Computed values

Ba₂FeTeO₆ (I4/mmm)
functional: DFT-PBEsol
lattice constant a: 5.768 Å
lattice constant c: 8.156 Å
density: 6.781 g/cm³
mean distance to the nearest neighbour: 2.206 Å

MgZnO2 (P3m1), +2% biaxial strain in the (10-10) plane
functional: GLLB-SC
remark: doubtful
hole mass (harmonic mean over directions): 1.026 m_e

PtSiCSn (P3m1), using the GeSiCSn cell parameters
functional: rev-vdW-DF2
mean distance to the nearest neighbour: 2.209 Å
mean distance from the Pt site to its first shell of neighbours: 2.591 Å

Sr2LaNbO6 (Pmm2)
functional: MACE-MPA-0 (machine-learned potential)
volume: 18.0 Å³ per atom

MoRe3 (Pmm2)
functional: MACE-MPA-0 (machine-learned potential)
shear modulus (Hill average): 45.33 GPa
Young's modulus (Hill average): 129.0 GPa
Poisson's ratio (Hill average): 0.423
longitudinal speed of sound in a polycrystal: 4.378 km/s
transverse speed of sound in a polycrystal: 1.601 km/s
elastic Debye temperature: 217.7 K

TaNbC₂ (P6̄m2), sheared by +1.5% between the [112̄0] and [11̄00] axes
functional: rev-vdW-DF2
density of states within about 0.2 eV of the Fermi level: 0.814 states/eV per atom
mean Fermi velocity: 3.406 10⁵ m/s

SnGeS₂Se₂, 2D sheet
functional: DFT-HSE06
calculated band gap: 1.16 eV

InGa₅Te₆ (Cm)
functional: PBE+D3(BJ)
hole mass (harmonic mean over directions): 0.160 m_e

Ru5Co4Ni (P4/mmm)
functional: r2SCAN+rVV10
remark: doubtful: it includes the strain energy of another functional's geometry
energy of formation: 0.28 eV per atom

La2CoTi3O10 (I-4m2)
functional: PBE+U
energy of formation: -3.38 eV per atom

LiC (Immm), (001) plane strained biaxially by -2%
functional: DFT-PBE
remark: without LO-TO splitting
top optical phonon: 1898 cm⁻¹
measured: unstrained LiC (Immm): highest zone-centre phonon = 1872 cm⁻¹ (powder, Raman at room temperature)

Ta2Cr3CN4 (Amm2)
functional: PET-OMat-S (machine-learned potential)
shear modulus (Hill average): 197.9 GPa
Young's modulus (Hill average): 485.8 GPa
Poisson's ratio (Hill average): 0.227
longitudinal speed of sound in a polycrystal: 7.336 km/s
transverse speed of sound in a polycrystal: 4.358 km/s
elastic Debye temperature: 682.3 K

copper (Fm3̄m)
functional: DFT-PBE
density of states within about 0.2 eV of the Fermi level: 0.307 states/eV per atom
mean Fermi velocity: 10.78 10⁵ m/s

Sc₂GaAlO₆ (P6̄m2)
functional: SevenNet-0 (machine-learned potential)
remark: without LO-TO splitting
top optical phonon: 744 cm⁻¹

CuFeCoAu (Pmm2), under biaxial strain of +1.6% in the (001) plane, other dimensions fixed
functional: DFT-PBE
calculated band gap: 0.00 eV

LaTaN2O (Fmmm)
functional: DFT-PBEsol
density: 9.352 g/cm³
mean distance to the nearest neighbour: 2.137 Å
lattice constant a: 7.856 Å
lattice constant b: 7.974 Å
lattice constant c: 8.251 Å
mean distance from the La site to its 4 nearest neighbours: 2.532 Å

Ru₂Cl₃Br₃ (Pm), (001) plane strained biaxially by +0.5%
functional: PBE+D3(BJ)
energy relative to the unstrained cell: 0.320 meV/atom
mean in-plane stress, positive in tension: 0.286 GPa

Sc₃Y₂GaN₆ (R3)
functional: DFT-HSE06
calculated band gap: 2.42 eV

lithium iron(II) phosphate (Fdd2), FM spin arrangement
functional: DFT-PBE
net moment: 0.57 μB per atom
measured: LiFePO4 (orthorhombic olivine, Pnma): saturation moment per atom = 0.6286 μB (single crystal, in a saturating field, 5 K, pulsed-field magnetization)

RbLaS₂ (R3̄m), under uniaxial strain of -0.8% in the [0001] direction
functional: MACE-MPA-0+D3(BJ) (machine-learned potential)
energy relative to the unstrained cell: 0.304 meV/atom
uniaxial stress, positive in tension: -0.406 GPa

Ti₂TaRu₃ (P4/mmm)
functional: SevenNet-l3i5 (machine-learned potential)
remark: without LO-TO splitting
top optical phonon: 268 cm⁻¹

Mn₃Co₃In₂N₂ (Pmmm)
functional: DFT-PBEsol
density: 8.960 g/cm³
mean distance to the nearest neighbour: 2.056 Å
lattice constant a: 3.761 Å
lattice constant b: 3.879 Å
lattice constant c: 7.612 Å
mean distance from the In site to its 12 nearest neighbours: 2.698 Å

Ti₃Nb₃Al₂C₄ (P3̄m1), under biaxial strain of +3% in the (101̄0) plane, other dimensions fixed
functional: RPBE
density of states within about 0.4 eV of the Fermi level: 0.344 states/eV per atom

trigonal Se (P3221)
functional: HSE06@PBE
calculated smallest direct gap: 1.857 eV
measured: smallest direct gap = 1.95 eV (at an unstated temperature)

TiVSnS₆, 2D sheet
functional: DFT-PBEsol
lattice constant a: 3.377 Å
lattice constant b: 18.03 Å
mean distance to the nearest neighbour: 2.382 Å
height between the outermost atoms: 2.942 Å
shortest distance from Ti to its first shell of neighbours: 2.389 Å
longest distance from Ti to its first shell of neighbours: 2.435 Å

Na₆AsPS₄Se₄ (P1), (001) plane strained biaxially by +1%
functional: DFT-PBEsol
hole mass (harmonic mean over directions): 0.886 m_e
energy relative to the unstrained cell: 0.291 meV/atom
mean in-plane stress, positive in tension: 0.411 GPa

CuPt-ordered In2AsSb (R3m)
functional: DFT (LDA)
lattice constant a: 4.399 Å
lattice constant c: 21.58 Å
density: 5.873 g/cm³
mean distance to the nearest neighbour: 2.651 Å

Ca₂ScSbO₆ (I4/m)
functional: DFT-PBEsol
calculated smallest direct gap: 3.835 eV

GeCSe₄ (Cc)
functional: DFT-PBE
mean distance from the Se site to its first shell of neighbours: 2.139 Å

InTeI (P2₁/c)
functional: PBE+D4
calculated band gap: 0.94 eV

SrAl₂TiO₆ (P4/mmm), using the SrAl₂HfO₆ cell parameters
functional: DFT-PBEsol
mean electron mass: 0.90 electron masses

LiIn (Pm-3m)
functional: PBE+D3(BJ)
density of states within about 0.2 eV of the Fermi level: 0.285 states/eV per atom
mean Fermi velocity: 12.47 10⁵ m/s